Calculated properties

r2SCAN+rVV10 predicts that a P atom occupying a S lattice site in Ag2HgGeS4 in I-42m (1/16 substitution) has a theoretical gap between filled and empty levels of 0.000 eV. r²SCAN predicts that an InNiF6(10-10) slab in R-3 (7.3 Å slab) has a mean distance to the nearest neighbour of 1.850 Å, a distance between the film's outermost nuclei of 8.645 Å and a shortest distance between two atoms of 1.709 Å. GGA-PBEsol predicts that Sr2TaN3 in C2/c has an energy of formation of -1.25 eV/atom. GGA-PBEsol predicts that a SrCaZn2Si2(11-20) slab in P-3m1 (8.4 Å slab) has an ionization energy of 3.20 eV. GGA-PBEsol predicts that the (100) surface of TiNi2Al5 in I4/mmm (7.8 Å film) has a density of states within about 0.2 eV of the Fermi level of 0.541 states/eV per atom. PET-OMat-S (machine-learned potential) gives a Ti atom occupying an Al lattice site in GaAlSb2 in I-42d (1/10 substitution) a substitution energy of 0.97 eV. rVV10 predicts that W2VReS8 in Imm2 has an energy of formation of -0.88 eV/atom. PET-OMat-S (machine-learned potential) predicts that VNi in P4/mmm (remark: without LO-TO splitting) has a top optical phonon of 276 cm-1. r²SCAN gives a Cs2OsCl5Br(100) slab in I4mm (14.6 Å slab) (remark: doubtful: the reference from which the result counts may be unsound) a surface energy of 0.09 J/m2. HSE gives a (110)-oriented slab of Sr5MgIn4 (t ≈ 9 Å, outermost In atoms replaced with Ga) a density of states within about 0.2 eV of the Fermi level of 0.707 states/eV per atom. GGA-PBEsol gives the (110) surface of Pt3Sb2 in Ibam (22.3 Å film) a work function of 4.59 eV. r²SCAN predicts that a Ru atom occupying a Fe lattice site in L21 Co2FeAl (1/8 substitution) has a density of states within about 0.4 eV of the Fermi level of 0.349 states/eV per atom, a spin polarisation near the Fermi level of 6.48 %, a net spin moment of the cell of 40.07 μB and a largest spin moment on one atom of 2.964 μB. HSE gives a Rh atom occupying a Ge lattice site (site 2 of 2) in hexagonal iron germanide in P6/mmm (1/18 substitution) (remark: doubtful: it includes the strain energy of another functional's geometry) a substitution energy of 0.02 eV. BEEF-vdW gives a Sr2ScO3Cl(100) slab in P4/nmm (10.2 Å slab) an electron affinity of 2.44 eV. r²SCAN predicts that Hf4C2SiGe in P-6m2 has a lattice constant a of 3.280 Å, a lattice constant c of 13.43 Å, a density of 11.13 g/cm³, a mean distance to the nearest neighbour of 2.410 Å and a shortest distance between two atoms of 2.267 Å. PET-MAD-S 1.6 (machine-learned potential) gives the neutral Al self-interstitial in ZrTa3Al2C2 in P3m1 (supercell size: 32 atoms, reference: pure elements) a defect formation energy of 0.84 eV. BLYP predicts that a neutral Zr vacancy (site 2 of 2) in Zr4SnC2Se in P-6m2 (supercell size: 32 atoms, reference: pure elements) (remark: doubtful: it includes the strain energy of another functional's geometry) has a defect formation energy of 3.48 eV. HSE12 predicts that the (110) surface of Cs2In2As2O in C2/m (12.1 Å film) (remark: doubtful: it includes the strain energy of another functional's geometry) has a surface energy of 0.39 J/m2. HSE predicts that GaP in P42/mnm has a volume of 21.5 Å³/atom. Measurements on GaP (F-43m) find a volume of 20.24 Å³/atom (diffraction). r²SCAN predicts that a neutral Al vacancy in L12 uranium trialuminide (32-atom simulation cell, U-rich chemical potentials) (remark: doubtful: it includes the strain energy of another functional's geometry) has a defect formation energy of 1.98 eV. AM05 gives stishovite (silica) a theoretical band gap of 5.47 eV. In experiments on it, the optical gap is 8.75 eV (single crystal, 290 K, optical absorption threshold). HSE06+D3(BJ) predicts that Ta3WSe8 in Cm has a density of states within about 0.4 eV of the Fermi level of 0.305 states/eV per atom. DFT-LDA predicts that the (100) surface of zinc oxide (ZnO) in I4/m (8.2 Å slab) has a theoretical band gap of 1.38 eV. In experiments on bulk ZnO (hexagonal), the band gap is 3.2 eV (300 K, direct). RS-DDH gives Ga6AlAs7 in R3 a theoretical widest gap near the Fermi level of 1.401 eV and a theoretical gap between filled and empty levels of 1.401 eV.